monoclinic GeO2 (C2/m, #12), +0.5% uniaxial strain along [001]
functional: DFT-HSE06
calculated Eg: 5.59 eV
measured: unstrained GeO2 (rutile, P42/mnm): band gap 4.6 eV (single crystal, spectroscopic ellipsometry)

L12 AgCu3, on the lattice of PdCu3
functional: HSE12s
remark: doubtful: the k-mesh, or the interpolation on it, may be too coarse
N(E) within ~0.2 eV of EF: 0.280 states/eV per atom
average Fermi velocity: 11.12 10⁵ m/s

rhombohedral YZr2Rh4Zn (R-3m, #166)
functional: DFT-PBEsol
V/N: 16.7 A^3/atom

monoclinic HfSTe (P2_1/m, #11)
functional: rMS-RPBEl
remark: doubtful: it includes the strain energy of another functional's geometry
ΔE relative to R-3m: -11.18 meV/atom

cubic Sr2FeWO6 (Fm-3m, #225), spins ferromagnetic
functional: DFT-r2SCAN
magnetization M: 0.40 Bohr magnetons per atom

rhombohedral MnZrO3 (R3c, #161)
functional: PET-OMat-S (machine-learned potential)
remark: without LO-TO splitting
ω_max(Γ): 710 1/cm

rhombohedral VSn2S6 (R-3, #148)
functional: PET-OMat-S (machine-learned potential)
remark: doubtful: it includes the strain energy of another functional's geometry
E_form: -0.47 eV/atom

TiPtGe2 (Pmc21), +3% uniaxial strain along [010], other dimensions held
functional: DFT-r2SCAN
N(E) within ~0.2 eV of EF: 0.537 states/eV per atom

Ru3As (Pm-3n), on the lattice of Fe3As
functional: MS-PBEl
N(E) within ~0.2 eV of EF: 1.227 states/eV per atom

Ti5Pd (P4/mmm), +0.8% uniaxial strain along [001]
functional: LAK
N(E) within ~0.2 eV of EF: 1.031 states/eV per atom

rhombohedral Cd3Zn2SSe4 (R3m, #160)
functional: SCAN
calculated lowest direct band-gap energy E_dir: 1.041 eV

monoclinic Li2PbSnS2Se2 (P2, #3), -1.5% biaxial strain in the (001) plane
functional: DFT-PBEsol
strain energy: 1.674 meV/atom
average in-plane stress (tensile positive): -0.717 GPa

orthorhombic SrLi2Ni (Cmcm, #63)
functional: DFT-r2SCAN
Debye temperature (elastic): 258.2 K

tetragonal Mn3Pd4In (I4/mmm, #139), at 4 GPa
functional: DFT-PBEsol
remark: not the ground state
relative volume variation: -2.555 %

tetragonal CaAgGa3 (I-4m2, #119)
functional: DFT-PBEsol
E_form: -0.40 eV/atom

trigonal MgTlO6Cl (P312, #149)
functional: SCAN
N(E) within ~0.2 eV of EF: 0.453 states/eV per atom

Ba5SnS6 (C2/m), -3% biaxial strain in the (100) plane
functional: DFT-PBEsol
calculated Eg: 1.56 eV

Ga3B2SbN3As3 (P31m), at 3 GPa
functional: DFT-r2SCAN
N(E) within ~0.4 eV of EF: 0.197 states/eV per atom

cubic BaSrCrNbO6 (F-43m, #216), spins ferromagnetic
functional: GAM
largest single-site spin moment (m_max): 2.907 μB

tetragonal IrNi4 (I4/mmm, #139)
functional: DFT (LDA)
calculated Eg: 0.00 eV

MnP-type NiSi (Pnma, #62), +4.5% shear strain between [001] and [010]
functional: MS1
N(E) within ~0.2 eV of EF: 0.276 states/eV per atom

orthorhombic Pt2CuAl (Pmmm, #47)
functional: SevenNet-0 (machine-learned potential)
remark: without LO-TO splitting
ω_max(Γ): 295 1/cm

orthorhombic Cs2Cu2ZrTe4 (C222, #21)
functional: revM11
calculated lowest direct band-gap energy E_dir: 6.760 eV

hexagonal Hf3Pt2PdAl3 (P-62m, #189)
functional: SevenNet-l3i5 (machine-learned potential)
remark: without LO-TO splitting
ω_max(Γ): 270 1/cm

rhombohedral CdHfO3 (R-3, #148)
functional: B3LYP
calculated Eg: 4.95 eV

IrHgS4 (P2/m)
functional: r²SCAN+D3(BJ)-ATM+SOC
E_form: -0.33 eV/atom

hexagonal KBe3MnF9 (P-6c2, #188)
functional: PBE+U
E_form: -3.41 eV/atom

cubic WCo3 (Pm-3n, #223), spins alternating (111) planes
functional: DFT-PBEsol
N(E) within ~0.2 eV of EF: 1.175 states/eV per atom
largest single-site spin moment (m_max): 0.001 μB

Cu6Sn (R-3m)
functional: DFT-PBEsol
V/N: 12.9 A^3/atom

tetragonal Al4As3Sb (P-4m2, #115)
functional: r²SCAN+rVV10
absorption edge at α = 10 μm⁻¹: 2.916 eV
reflectance (589 nm): 30.29 %
optical constant n at 589 nm: 3.447
extinction coefficient k at 589 nm: 0.054
optical constant n at 193 nm: 1.200
extinction coefficient k at 193 nm: 2.594

trigonal Al3B3N4As2 (P3m1, #156), -1% biaxial strain in the (0001) plane
functional: rev-vdW-DF2
V/N: 11.1 A^3/atom

monoclinic LuIn2BiTe4 (P2/m, #10), on the lattice of LaIn2BiTe4
functional: PET-OMat-S (machine-learned potential)
VRH shear modulus G: 15.11 GPa
Hill-averaged Young's modulus: 36.66 GPa
Voigt-Reuss-Hill Poisson ratio ν_VRH: 0.213
vL (polycrystal): 2.546 km s⁻¹
polycrystalline shear wave velocity: 1.538 km s⁻¹
Debye temperature (elastic): 152.6 K